DFT results

formula  symmetry  functional  remark  result  measured
Cr2Rb4I7Br2  Pm  r2SCAN+U  the magnetic order is undecided  highest magnetic moment on any atom 3.57 μ_B; μ_0M_s 0.00 T; ferromagnetic stabilization energy relative to the lowest competing magnetic order -1 meV per magnetic atom  -
Fe2P  P-62m  r2SCAN  -  highest magnetic moment on any atom 2.46 μ_B; μ_0M_s 1.11 T; magnitude of the spin polarisation of the Fermi-level density of states 62 %; ferromagnetic stabilization energy relative to the lowest competing magnetic order 35 meV per magnetic atom  ordered moment = 1.7 μB (single crystal, for Fe, 77 K, polarized neutron diffraction at liquid-nitrogen temperature), saturation moment per atom = 0.9567 μB (hexagonal Fe2P type, magnetisation)
V2LiCl6  P-31c  r2SCAN  -  highest magnetic moment on any atom 2.33 μ_B; μ_0M_s 0.33 T; magnitude of the spin polarisation of the Fermi-level density of states 100 %; ferromagnetic stabilization energy relative to the lowest competing magnetic order 11 meV per magnetic atom  -
Ni5F12  C2/m  r2SCAN+U  the magnetic order is undecided  highest magnetic moment on any atom 1.65 μ_B; μ_0M_s 0.00 T; magnitude of the spin polarisation of the Fermi-level density of states 0.0 %; ferromagnetic stabilization energy relative to the lowest competing magnetic order -3 meV per magnetic atom  -
Fe4Na6O9  P-1  r2SCAN  -  highest magnetic moment on any atom 3.51 μ_B; μ_0M_s 0.00 T; ferromagnetic stabilization energy relative to the lowest competing magnetic order -302 meV per magnetic atom  -
Nb2Ni3Al  R-3m  r2SCAN  -  highest magnetic moment on any atom 0.56 μ_B; μ_0M_s 0.38 T; magnitude of the spin polarisation of the Fermi-level density of states 28 %; ferromagnetic stabilization energy relative to the lowest competing magnetic order 15 meV per magnetic atom  -
Na3Fe4S6  Cm  r2SCAN  -  highest magnetic moment on any atom 3.05 μ_B; μ_0M_s 0.00 T; magnitude of the spin polarisation of the Fermi-level density of states 0.0 %; ferromagnetic stabilization energy relative to the lowest competing magnetic order -203.5 meV per magnetic atom  -
AgMnF5  C2/c  r2SCAN  -  highest magnetic moment on any atom 2.70 μ_B; μ_0M_s 0.35 T; magnitude of the spin polarisation of the Fermi-level density of states 100 %; ferromagnetic stabilization energy relative to the lowest competing magnetic order 21.8 meV per magnetic atom  -
Ag7MnO2  R-3m  r2SCAN  -  highest magnetic moment on any atom 2.92 μ_B; μ_0M_s 0.00 T; magnitude of the spin polarisation of the Fermi-level density of states 0.0 %; ferromagnetic stabilization energy relative to the lowest competing magnetic order -46 meV per magnetic atom  -
AgPt2Fe  P4/mmm  r2SCAN  -  highest magnetic moment on any atom 3.58 μ_B; μ_0M_s 0.00 T; magnitude of the spin polarisation of the Fermi-level density of states 0.0 %; ferromagnetic stabilization energy relative to the lowest competing magnetic order -97 meV per magnetic atom  -
Pd2FeO6  P3  r2SCAN+U  -  highest magnetic moment on any atom 3.94 μ_B; μ_0M_s 0.13 T; magnitude of the spin polarisation of the Fermi-level density of states 100 %; ferromagnetic stabilization energy relative to the lowest competing magnetic order -14 meV per magnetic atom  -
MnVO7S  P1  r2SCAN+U+rVV10  -  highest magnetic moment on any atom 3.27 μ_B; μ_0M_s 0.00 T; ferromagnetic stabilization energy relative to the lowest competing magnetic order -3 meV per magnetic atom  -
VMgSi2O6  R3  r2SCAN+U  -  highest magnetic moment on any atom 2.22 μ_B; μ_0M_s 0.00 T; ferromagnetic stabilization energy relative to the lowest competing magnetic order -3 meV per magnetic atom  -
Sc2RbCl6  Fd-3m  r2SCAN  -  highest magnetic moment on any atom 0.35 μ_B; μ_0M_s 0.04 T; magnitude of the spin polarisation of the Fermi-level density of states 100 %; ferromagnetic stabilization energy relative to the lowest competing magnetic order 6 meV per magnetic atom  -
Cr2V2O7  P-1  r2SCAN+U  -  highest magnetic moment on any atom 2.40 μ_B; μ_0M_s 0.85 T; ferromagnetic stabilization energy relative to the lowest competing magnetic order 4.3 meV per magnetic atom  -
PdFe4LiO8  C2/m  r2SCAN+U  -  highest magnetic moment on any atom 3.95 μ_B; μ_0M_s 0.08 T; ferromagnetic stabilization energy relative to the lowest competing magnetic order -240.5 meV per magnetic atom  -
FeCoBa2O6  Cc  r2SCAN+U  -  highest magnetic moment on any atom 2.88 μ_B; μ_0M_s 0.00 T; ferromagnetic stabilization energy relative to the lowest competing magnetic order -19.1 meV per magnetic atom  -
Cr2OCl2  C2/c  r2SCAN+U  -  highest magnetic moment on any atom 3.08 μ_B; μ_0M_s 0.00 T; ferromagnetic stabilization energy relative to the lowest competing magnetic order -65 meV per magnetic atom  -
CoLi2O2  P-3m1  r2SCAN  -  highest magnetic moment on any atom 2.58 μ_B; μ_0M_s 0.00 T; ferromagnetic stabilization energy relative to the lowest competing magnetic order -1 meV per magnetic atom  -
Cr2F5  C2/m  r2SCAN+U  -  highest magnetic moment on any atom 3.04 μ_B; μ_0M_s 0.67 T; ferromagnetic stabilization energy relative to the lowest competing magnetic order 2 meV per magnetic atom  Cr2F5 (C2/c): ordered moment = 2.66 μB (for Cr, 2 K, neutron powder diffraction)
Ga3Ni3Mn2  P6_3/mcm  r2SCAN  -  highest magnetic moment on any atom 3.45 μ_B; μ_0M_s 0.00 T; magnitude of the spin polarisation of the Fermi-level density of states 0.0 %; ferromagnetic stabilization energy relative to the lowest competing magnetic order -131 meV per magnetic atom  -
SrFe2O2S2  P-3m1  r2SCAN  -  highest magnetic moment on any atom 3.27 μ_B; μ_0M_s 0.00 T; ferromagnetic stabilization energy relative to the lowest competing magnetic order -304 meV per magnetic atom  -
Mn2MgO4  I4_1/amd  r2SCAN+U+rVV10  -  highest magnetic moment on any atom 3.32 μ_B; μ_0M_s 0.00 T; ferromagnetic stabilization energy relative to the lowest competing magnetic order -48 meV per magnetic atom  Mn2MgO4 (phase not stated): saturation moment per atom = 0.029 μB (4.2 K, approximate)
MnVB4  P-6m2  r2SCAN  -  highest magnetic moment on any atom 0.61 μ_B; μ_0M_s 0.00 T; magnitude of the spin polarisation of the Fermi-level density of states 0.0 %; ferromagnetic stabilization energy relative to the lowest competing magnetic order -9 meV per magnetic atom  -